Computed values

Task: estimate the vdW-DF-cx result for Ti2AlC MAX phase (P63/mmc).
Answer: C33 282 GPa, C44 115 GPa and C66 125 GPa

Task: estimate the HSE06+D3 result for rock salt NaI.
Answer: C33 47.5 GPa, C44 8.4 GPa and C66 8.4 GPa
In experiments on it, the C44 is 7.42 GPa (NaCl type, single crystal, 298 K).

Task: estimate the revPBE+D3 result for CaFeSi2O6 (C2/c).
Answer: C33 236 GPa, C44 47.8 GPa and C66 65.8 GPa

Task: estimate the PBE0 result for monazite CePO4.
Answer: C33 171 GPa, C44 51.2 GPa and C66 47.8 GPa

Task: estimate the HSE06+D3 result for cubic CdS (F-43m).
Answer: C33 78.1 GPa, C44 25.9 GPa and C66 25.9 GPa

Q: What does revTPSS give for PdH (Fm-3m)?
A: The C33 is 247 GPa, the C44 is 67.5 GPa and the C66 is 67.5 GPa.

Q: What does revPBE+D3 give for portlandite Ca(OH)2?
A: The C33 is 56.0 GPa, the C44 is 16.7 GPa and the C66 is 36.2 GPa.
When it is measured, the C33 is 33.6 GPa (single crystal, Brillouin scattering), the C44 is 12 GPa (portlandite, single crystal, Brillouin spectroscopy) and the C66 is 35 GPa (single crystal, Brillouin scattering).

Task: estimate the rVV10 result for Tb3Fe5O12 (Ia-3d).
Answer: C33 243 GPa, C44 65.8 GPa and C66 65.8 GPa

Q: What does revTPSS give for tetragonal HoPO4 (I41/amd)?
A: The C33 is 368 GPa, the C44 is 75.5 GPa and the C66 is 17.5 GPa.

Task: estimate the revPBE+D3 result for NaCaB5O6(OH)6·5H2O (P-1).
Answer: C33 63.6 GPa, C44 18.1 GPa and C66 12.5 GPa

Q: What does revPBE+D3 give for half-Heusler ErPdBi?
A: The C33 is 146 GPa, the C44 is 45.6 GPa and the C66 is 45.6 GPa.

Q: What does revTPSS give for orthorhombic MgCr2O4 (Cmcm)?
A: The C33 is 369 GPa, the C44 is 121 GPa and the C66 is 134 GPa.

Q: What does GGA-PBEsol give for C54-TiSi2?
A: The C33 is 427 GPa, the C44 is 74.9 GPa and the C66 is 123 GPa.

Q: What does r2SCAN+rVV10 give for monoclinic LiN3 (C2/m)?
A: The C33 is 157 GPa, the C44 is 4.8 GPa and the C66 is 24.9 GPa.

Task: estimate the revPBE result for A15 Mo3Si.
Answer: C33 454 GPa, C44 109 GPa and C66 109 GPa
When it is measured, the C44 is 130 GPa (single crystal, nanoindentation).

Task: estimate the r2SCAN+D3 result for L12 FeNi3 (Pm-3m).
Answer: C33 307 GPa, C44 153 GPa and C66 153 GPa
Experiment gives it a C44 of 124 GPa (298 K).

Q: What does GGA-PBEsol give for alpha-Mg3Bi2 (P-3m1)?
A: The C33 is 71.3 GPa, the C44 is 15.5 GPa and the C66 is 14.8 GPa.

Task: estimate the r2SCAN meta-GGA result for C15 NbCr2.
Answer: C33 311 GPa, C44 73.9 GPa and C66 73.9 GPa

Q: What does BEEF-vdW give for geversite (PtSb2)?
A: The C33 is 186 GPa, the C44 is 37.7 GPa and the C66 is 37.7 GPa.
When it is measured, the C44 is 59 GPa (pyrite, single crystal, 298 K, ultrasonic pulse-echo).

Q: What does SCAN give for α-Al2O3 (R-3c)?
A: The C33 is 514 GPa, the C44 is 154 GPa and the C66 is 172 GPa.
Measurements on it find a C33 of 498.1 GPa (single crystal, 300 K), a C44 of 147 GPa (sapphire, single crystal) and a C66 of 167.2 GPa (trigonal (rhombohedral), single crystal).

Q: What does HSEsol give for cyanospinel K2Cd(CN)4?
A: The C33 is 22.0 GPa, the C44 is 2.9 GPa and the C66 is 2.9 GPa.

Q: What does revPBE+D3 give for pyrite FeS2?
A: The C33 is 454 GPa, the C44 is 125 GPa and the C66 is 125 GPa.
As measured, it has a C44 of 109 GPa (single crystal, ultrasonic).

Task: estimate the RPBE result for rock salt NaBr.
Answer: C33 29.6 GPa, C44 9.5 GPa and C66 9.5 GPa
When it is measured, the C44 is 9.98 GPa (cubic, single crystal, 300 K).

Task: estimate the vdW-DF-cx result for Ca2Fe2O5 (Pnma).
Answer: C33 200 GPa, C44 59.9 GPa and C66 57.3 GPa